Task: estimate the LAK result for ZrTa3Si4 (Pmmm) (remark: doubtful: it includes the strain energy of another functional's geometry).
Answer: ΔEf -0.20 eV per atom

Q: What does PBE give for TaCuCo2 (P4/mmm)?
A: The ΔEf is -0.12 eV per atom.

Task: estimate the vdW-DF result for β-Si3N4 (P63/m) (initialized in the P63 phase).
Answer: ΔEf -1.15 eV per atom
In the lab, it shows a formation enthalpy of -828 kJ/mol (powder, 298.15 K, fluorine combustion calorimetry).

Q: What does PBE give for ordered Mg0.4Zn0.6O (R3m)?
A: The mean atomic volume is 12.3 Å3/atom.

Q: What does PET-OMat-S (machine-learned potential) give for RbNaLi2Cl6 (P4/mmm) (at 4.5 GPa)?
A: The mean atomic volume is 20.6 Å3/atom.

Q: What does LDA give for Ge4SSe3 (Pm)?
A: The mean atomic volume is 21.1 Å3/atom.

Q: What does Stillinger-Weber (force field) give for ordered ZnS0.5Se0.5 (P3m1)?
A: The mean atomic volume is 21.4 Å3/atom.

Task: estimate the GFN1-xTB (tight binding) result for NbSSe (R3m) ((0001) in-plane biaxial strain of +0.8%).
Answer: mean atomic volume 16.6 Å3/atom